Simulation summary

YbCu4Cd intermetallic (F-43m, cubic) was studied in r²SCAN, where its volume per atom equals 15.1 Å³/atom. In experiments on it, the volume is 15.11 Å³/atom (diffraction). Within rev-vdW-DF2, ordered GeI0.5Cl3.5 (Cm, monoclinic) is found to have a volume per atom of 31.7 Å³/atom. the sodium cadmium aluminum oxide NaCd2AlO4 (I-42m, tetragonal) was studied in r²SCAN, where its volume per atom equals 14.1 Å³/atom. Pb3SnC4O12 (R3m, rhombohedral) was studied in r²SCAN, where its volume per atom equals 13.2 Å³/atom. Y2OS2 (P2_1/c, monoclinic) was studied in r²SCAN, where its volume per atom equals 19.3 Å³/atom. Measurements on Y2OS2 (P21/c) find a volume of 19.20 Å³/atom (293 K, diffraction). Within r²SCAN, Pb(SCN)Cl (P-1) is found to have a volume per atom of 23.0 Å³/atom. Experiment gives Pb(SCN)Cl (Pnma) a volume of 20.74 Å³/atom (293 K, diffraction). Within r²SCAN, the calcium zinc germanide Ca2Zn6Ge3 (P-62m, hexagonal) is found to have a volume per atom of 18.6 Å³/atom. Li2Si3B2O10 (Fdd2) was studied in r²SCAN, where its volume per atom equals 10.1 Å³/atom. Within r²SCAN, Ca2RhH5 (P4/mmm) is found to have a volume per atom of 11.7 Å³/atom. Na2Au6In5 intermetallic (Pm-3, cubic) was studied in r²SCAN, where its volume per atom equals 20.9 Å³/atom. Within r2SCAN+rVV10, ZrBr2Cl (Cmcm, orthorhombic) is found to have a volume per atom of 29.2 Å³/atom. Within r²SCAN, the niobium gallium carbide Nb2Ga2C (R-3m, rhombohedral) is found to have a volume per atom of 15.6 Å³/atom. Sr3Li3H7I2 (P4mm, tetragonal) was studied in GGA-PBEsol, where its volume per atom equals 18.2 Å³/atom. the cesium barium telluride Cs2BaTe2 (P-3m1, trigonal) was studied in r2SCAN+rVV10, where its volume per atom equals 49.2 Å³/atom. Within r²SCAN, the rubidium aluminum oxide RbAlO2 (Fd-3m, cubic) is found to have a volume per atom of 16.2 Å³/atom. Experiment gives RbAlO2 (Fd-3m) a volume of 15.47 Å³/atom (diffraction). the strontium calcium titanium oxide SrCaTi2O6 (Ama2, orthorhombic) was studied in r2SCAN+rVV10, where its volume per atom equals 11.5 Å³/atom. HfSb2Se5 (P-3m1) was studied in r2SCAN+D4, where its volume per atom equals 27.1 Å³/atom. antiperovskite Sr3PbO (Pm-3m) was studied in r²SCAN, where its volume per atom equals 27.6 Å³/atom. Measurements on Sr3PbO (Pm-3m) find a volume of 27.32 Å³/atom (diffraction). Within optB86b-vdW, TiLuO3Br (C2/m, monoclinic) is found to have a volume per atom of 15.2 Å³/atom. Within r²SCAN, MgNi2Be2 (I4/mmm) is found to have a volume per atom of 11.5 Å³/atom. the rubidium cadmium oxide Rb6Cd8O11 (P2_1/c, monoclinic) was studied in r²SCAN, where its volume per atom equals 18.9 Å³/atom. Within r²SCAN, Ag2InGaS4 (I-4) is found to have a volume per atom of 23.1 Å³/atom. the tantalum tungsten carbide TaW3C4 (P-6m2, hexagonal) was studied in r²SCAN, where its volume per atom equals 10.7 Å³/atom. Within r2SCAN+rVV10, β-HfNBr is found to have a volume per atom of 18.3 Å³/atom. In experiments on HfNBr (Pmmn), the volume is 21.12 Å³/atom (diffraction).